Li2ZnGeTe2Se2 (P1) by DFT-r2SCAN -> ΔE_f -0.76 eV per atom
ordered Ga0.5Al0.5N (Pmmn), at 4 GPa by DFT-PBEsol (remark: without LO-TO splitting) -> highest optical phonon frequency at Γ 689 cm^-1
ordered Si0.25Ge0.75O2 (P1) by HSE06+BSE -> electron–hole binding energy of the lowest direct excitonic state 1.190 eV, lowest dipole-allowed exciton energy 4.824 eV, BSE refractive index at 589 nm 1.672
Mg2PtZn3 (R-3m) by DFT-r2SCAN (remark: without LO-TO splitting) -> highest optical phonon frequency at Γ 295 cm^-1
ε-Ag3Sn (Pmmn) by DFT-HSE06 -> lowest zone-center optical phonon frequency (negative if imaginary) 63.26 cm^-1
TiRu3Al2 (Cmmm) by DFT-PBEsol -> density of states within about 0.2 eV of the Fermi energy 0.736 states/eV per atom, arithmetic mean of the Voigt and Reuss shear moduli 107.2 GPa, Hill-averaged Young's modulus 277.6 GPa, ħω_p (directional average) 5.211 eV, product of resistivity and electron mean free path, averaged over directions 9.177 10⁻¹⁶ Ω m², ν_VRH 0.294
ZnTe by bond-order (force field) -> cell volume per atom 27.4 Å³ per atom [experiment: volume 28.22 Å³/atom (diffraction)]
CaBeF4 (I41/a), +5.4% shear strain between [110] and [001] by optPBE-vdW -> calculated E_g 8.06 eV
PbGe2Si7 (R3m) by HISS+SOC -> calculated E_g 0.00 eV
CsBeP (P-6m2) by DFT-r2SCAN (remark: doubtful) -> CBM effective mass 0.34 m₀
Y4CNO2 (I4/mmm), on the lattice of Sc4CNO2 by DFT-HSE06 -> calculated E_g 0.00 eV
VZr3Ti2N6 (P-3m1) by r2SCAN+SOC -> cell volume per atom 10.6 Å³ per atom
NbRh5 (Cmmm), +2.4% biaxial strain in the (001) plane by DFT-r2SCAN -> cell length a 3.942 angstrom, b-axis length 11.78 angstrom, unit cell dimension c 3.778 angstrom, density ρ 11.50 g/cc, average nearest-neighbor distance 2.710 angstrom, shortest bond length from Nb to its first coordination sphere 2.730 angstrom
LiNaSO4 (I-4) by DFT-HSE06 -> calculated direct band gap 7.611 eV
ZrF4 (Fddd), on the lattice of PtF4 by DFT-PBEsol (remark: without LO-TO splitting) -> highest optical phonon frequency at Γ 539 cm^-1
Mg5HgO6 (P-6m2) by DFT-HSE06 -> ΔE_f -2.25 eV per atom
K2SnCl6 (P-3m1) by PET-MAD-S 1.6 (machine-learned potential) -> cell volume per atom 28.1 Å³ per atom [experiment: K2SnCl6 (P4/mnc): volume 27.61 Å³/atom (diffraction)]
SrIn2SnO6 (R-3) by MACE-MPA-0+D3(BJ) (machine-learned potential) -> bulk elastic modulus 90 GPa
PtAu (P4/mmm), 1 + 1 superlattice by v2-sregTM -> product of resistivity and electron mean free path along the c direction 9.715 10⁻¹⁶ Ω m²
RuPdSi (F-43m) by DFT-PBEsol -> second-order elastic constant C44 42.58 GPa, ν_VRH 0.356, longitudinal sound velocity v_l (polycrystalline) 5.852 km/s, S-wave velocity of the polycrystalline material 2.764 km/s, Θ_D (elastic) 378.7 K
Sn2GeSi7 (R3m) by DFT-PBEsol -> ΔE_f 0.11 eV per atom
BaSrPdAg (Amm2) by DFT-r2SCAN -> lowest zone-center optical phonon frequency (negative if imaginary) 61.91 cm^-1
CdHg3H4Br4 (P1) by DFT-PBEsol -> density ρ 5.247 g/cc, average nearest-neighbor distance 2.026 angstrom, cell length a 4.007 angstrom, b-axis length 6.952 angstrom, unit cell dimension c 12.33 angstrom, Hg–neighbour distance averaged over the 4 closest atoms 2.783 angstrom
HfFe4Pd (F-43m), +6.75% shear strain between [110] and [001] by PBEsol+SOC -> density of states within about 0.2 eV of the Fermi energy 0.965 states/eV per atom, max. atomic spin moment m_s 2.181 μB, max. abs. orbital moment on a single atom 0.066 μB